DFT results

Task: estimate the PBEsol result for GeHfCSn (space group R3m, No. 160).
Answer: enthalpy of formation 0.45 eV atom⁻¹

Q: What does PBE give for VMo3Ge4Si4 (space group Imm2)?
A: The enthalpy of formation is -0.27 eV atom⁻¹.

Task: estimate the PBEsol result for ruthenarsenite (ruthenium monoarsenide) (-3% [001] uniaxial strain, lateral dimensions fixed).
Answer: N(E) within ~0.2 eV of EF 0.656 states/eV per atom, E_strained − E_unstrained 13.41 meV/atom and σ (uniaxial, tension positive) -9.849 GPa

Task: estimate the r2SCAN result for InScN2 (space group I-42d, No. 122) (remark: doubtful: it includes the strain energy of another functional's geometry).
Answer: total energy with respect to the P3m1 structure 28.96 meV/atom

Q: What does r2SCAN give for TaNbO5 (space group Pmm2, No. 25) (+2.25% shear, axes [100] and [001])?
A: The mean nearest-neighbour distance is 1.878 Å, the smallest first-neighbour distance of tantalum is 1.848 Å and the longest center-to-vertex distance in the Ta coordination polyhedron is 2.198 Å.

Q: What does optB88-vdW give for Ta2WTiSi4 (space group Pmm2, No. 25)?
A: The N(E) within ~0.2 eV of EF is 0.444 states/eV per atom.

Q: What does PBE give for BaMnSbBi (space group I4/mmm, No. 139)?
A: The total magnetic moment per atom is 0.00 μB/atom.

Task: estimate the r2SCAN result for FeGa2Se4 (space group I-42m, No. 121) (remark: doubtful: it includes the strain energy of another functional's geometry).
Answer: enthalpy of formation -0.62 eV atom⁻¹

In experiments on GeS (orthorhombic, Pnma), the band gap is 1.8 eV.
Task: estimate the HSE06@PBE result for germanium(II) sulfide (space group Cmcm, No. 63).
Answer: calculated electronic band gap 0.86 eV

Q: What does MACE-MPA-0 (machine-learned potential) give for MgSc2C2 (space group P-6m2) (+1% biaxial strain in the (0001) plane, other dimensions held)?
A: The minimum optical phonon frequency ω_min at the Γ point (imaginary modes negative) is -86.44 cm^-1.

Experiment gives In2Ge2O7 (C2/m) at ambient pressure a band gap of 4.43 eV.
Q: What does PBEsol give for monoclinic indium digermanate (at p = 10 GPa)?
A: The calculated electronic band gap is 2.38 eV.

Q: What does HSE06@PBE give for AlBN2 (space group Pmm2)?
A: The calculated electronic band gap is 3.65 eV.

Q: What does MACE-MPA-0 (machine-learned potential) give for GeSiO4 (space group C2221, No. 20) (remark: without LO-TO splitting)?
A: The ω_max(Γ) is 1064 cm^-1.

Q: What does PET-OMat-S (machine-learned potential) give for In3Sc2AlN6 (space group P31m, No. 157)?
A: The incompressibility is 136 GPa.

Q: What does LDA give for Ag3Al5 (space group Amm2, No. 38) (+2.25% [001] uniaxial strain)?
A: The N(E) within ~0.2 eV of EF is 0.342 states/eV per atom.

Task: estimate the PBEsol result for BaSb2 (space group Pa-3, No. 205).
Answer: minimum optical phonon frequency ω_min at the Γ point (imaginary modes negative) -33.29 cm^-1

Q: What does PET-MAD-S 1.6 (machine-learned potential) give for Hf2CN (space group R-3m) (+2% biaxial strain in the (11-20) plane)?
A: The E_strained − E_unstrained is 14.19 meV/atom and the average in-plane normal stress (+ tensile, − compressive) is 9.100 GPa.

Task: estimate the PBEsol result for HfTi2Si2 (space group I4/mmm, No. 139) ((110)-plane biaxial strain: -1.2%).
Answer: N(E) within ~0.2 eV of EF 0.679 states/eV per atom

Task: estimate the MACE-MPA-0 (machine-learned potential) result for Cu4SbAs (space group P4mm, No. 99).
Answer: enthalpy of formation 0.03 eV atom⁻¹

In experiments on NbNO (P21/c), the optical gap is 2.1 eV (at an unstated temperature, on a film).
Task: estimate the r²SCAN+rVV10 result for baddeleyite-type NbNO.
Answer: calculated electronic band gap 1.93 eV

Q: What does LDA give for AsMnSe3 (space group C2/m, No. 12)?
A: The total magnetic moment per atom is 0.00 μB/atom.

Task: estimate the LAK result for Bi2SbS3 (space group P-3m1, No. 164).
Answer: calculated electronic band gap 0.00 eV

Q: What does r2SCAN give for Al4PSb2As (space group Pmm2, No. 25) (remark: without LO-TO splitting)?
A: The ω_max(Γ) is 389 cm^-1.

Task: estimate the PBE result for HfZr3O8 (space group Amm2, No. 38) ((001)-plane biaxial strain: +1.5%).
Answer: lattice parameter a 3.669 Å, unit cell dimension b 7.335 Å, lattice parameter c 10.48 Å, ρ 6.834 g/cm^3, mean nearest-neighbour distance 2.089 Å and smallest first-neighbour distance of hafnium 2.079 Å

Q: What does SevenNet-0 (machine-learned potential) give for WMoSi4 (space group P2) (+1.6% biaxial strain in the (010) plane)?
A: The volume is 13.8 Å³ per atom.

Task: estimate the MACE-MPA-0 (machine-learned potential) result for Pb2ZnSSe2 (space group I-4m2) (on the lattice of Cd2ZnSSe2) (remark: without LO-TO splitting).
Answer: ω_max(Γ) 283 cm^-1

Task: estimate the GLLB-SC result for Ge2SbScTe5 (space group P3m1, No. 156) (+2% [1-100] uniaxial strain).
Answer: conduction-band effective mass 0.18 m_e

Q: What does PBE+D3(BJ) give for VSn2S3Se3 (space group P3m1, No. 156) (-3.6% [1-100] uniaxial strain, lateral dimensions fixed)?
A: The total magnetic moment per atom is 0.12 μB/atom.

Q: What does r2SCAN give for an atomically thin sheet of LaZrBr2 (biaxially strained in plane by +3.6%) (remark: doubtful)?
A: The E_vac − EF is 4.36 eV.

Task: estimate the HSE06 result for SnSi2O6 (space group C222, No. 21) (at p = 2 GPa).
Answer: calculated electronic band gap 5.20 eV

Q: What does LAK give for an atomically thin sheet of CdZnF4 (uniaxial strain of +3.6% parallel to the shortest primitive vector)?
A: The calculated electronic band gap is 4.64 eV.

Measurements on unstrained CoAl (B2, Pm-3m) find a density of 6.14 g/cm³ (from lattice parameters).
Q: What does PBE give for cobalt monoaluminide (space group C2/m, No. 12) ((010)-plane biaxial strain: -1%)?
A: The lattice parameter a is 8.390 Å, the unit cell dimension b is 3.890 Å, the lattice parameter c is 4.906 Å, the ρ is 5.946 g/cm^3, the mean nearest-neighbour distance is 2.428 Å and the smallest first-neighbour distance of cobalt is 2.412 Å.